According to PET-OMat-S+D3(BJ) (machine-learned potential), LiAgCl2 [R3m] has an E_form of -1.30 eV per atom.
At the DFT-PBEsol level, Ge [Ia-3] (at 3 GPa) shows a softest optical mode frequency at q = 0 (negative if unstable) of 67.43 cm-1.
According to PBE0, Zn2SSe [P3m1] has a calculated direct band gap of 2.982 eV.
According to BLYP, PdNiV [P4/nmm] has a density of states within about 0.2 eV of the Fermi energy of 0.957 states/eV per atom, a spin polarization near the Fermi level of 35.98 % and a maximum atom-resolved spin moment of 0.884 μ_B.
At the DFT (r2SCAN) level, bcc Pd shows a density of states within about 0.2 eV of the Fermi energy of 1.292 states/eV per atom and an average band velocity magnitude at E_F of 4.685 10⁵ m/s.
At the DFT-PBEsol level, WMoN2 [Pmm2] (+3% shear strain between [001] and [100]) shows a density of states within about 0.2 eV of the Fermi energy of 0.515 states/eV per atom, an E(ε) − E(0) of 6.582 meV per atom and a τ_shear of 6.988 GPa.
At the DFT-PBE level, CsK3Cl4 [Pm-3m] (+0.8% biaxial strain in the (001) plane) shows a crystal density of 2.219 g/cm³, an average nearest-neighbor distance of 3.298 angstrom, a shortest Cl–neighbor distance in the first coordination shell of 3.298 angstrom, a longest Cl bond length in the first coordination shell of 3.334 angstrom and a relative change in the (001) interplanar spacing of -0.278 %.
At the DFT-PBE level, InAl3O6 [R3] (-1.5% biaxial strain in the (10-10) plane) shows an E(ε) − E(0) of 5.594 meV per atom and an average in-plane normal stress (+ tensile, − compressive) of -5.919 GPa.
At the SevenNet-0 (machine-learned potential) level, Ti4AlSiC2 [Pm] (at 10 GPa) shows an atomic volume of 12.4 Å^3/atom.
At the DFT-PBEsol level, LiZrAu2 [Fm-3m] (at 2 GPa) shows an atomic volume of 17.1 Å^3/atom.
According to hybrid DFT (HSE06), Sn2SiGe7C10 [C2] has a calculated direct band gap of 2.210 eV.
At the DFT-PBE level, NbRu2 [Fd-3m] shows a lattice parameter along the a axis of 7.203 angstrom, a crystal density of 10.49 g/cm³ and an average nearest-neighbor distance of 2.693 angstrom.
At the DFT (LDA) level, SrHfN2 [P4/nmm] (at 20 GPa) shows a calculated band gap of 1.29 eV.
According to HSE06@PBE, GeSi5C6 [P3m1] (on the lattice of SnSi5C6) has a calculated direct band gap of 4.124 eV.
At the PBEsol+D3 level, MgZnCl4 [C2/m] (-0.8% biaxial strain in the (100) plane) shows an E(ε) − E(0) of 0.807 meV per atom and an average in-plane normal stress (+ tensile, − compressive) of -0.776 GPa.
At the DFT-PBEsol level, Cu3TaAs2I2 [Cc] shows a crystal density of 6.762 g/cm³, an average nearest-neighbor distance of 2.433 angstrom, a lattice parameter along the a axis of 13.96 angstrom, a unit-cell parameter b of 8.213 angstrom, a length of lattice vector c of 8.103 angstrom and a lattice parameter β (conventional cell) of 124.9 °.
At the DFT-PBEsol level, Cd2AsCl [P3m1] shows a softest optical mode frequency at q = 0 (negative if unstable) of 27.03 cm-1.
According to DFT-PBE, Ba2ScTaO6 [P4/mmm] (-3.6% biaxial strain in the (001) plane, other dimensions held) has a calculated band gap of 1.06 eV. Experimentally, unstrained Ba2ScTaO6 (Fm-3m) has a band gap of 4.66 eV (powder, diffuse reflectance).
According to hybrid DFT (HSE06), Rb4VS4 [P-43m] (+2% biaxial strain in the (110) plane) has a maximum atom-resolved spin moment of 1.059 μ_B.
At the DFT (r2SCAN) level, SnGeO4 [Cmmm] (-0.75% uniaxial strain along [010]) shows an E(ε) − E(0) of 0.968 meV per atom and a σ_uniaxial (tensile > 0) of -3.416 GPa.
At the DFT-PBEsol level, Pb2BiNbO6 [P4/mmm] (on the lattice of Ba2BiNbO6) shows an average nearest-neighbor distance of 2.248 angstrom and an average Pb-site bond length (12 nearest neighbors) of 3.024 angstrom.
At the DFT-PBEsol level, FeCo4Ni3 [P3m1] (+3.6% shear strain between [11-20] and [1-100]) shows a net magnetic moment μ of 1.33 μB per atom.
According to vdW-DF-cx, RuAgCuIn [Pmmm] (remark: without LO-TO splitting) has a highest phonon wavenumber at q = 0 (without LO–TO splitting) of 234 cm-1.
At the DFT (LDA) level, a 2D sheet of SnGeSe4 shows a CBM depth below vacuum of 5.65 eV.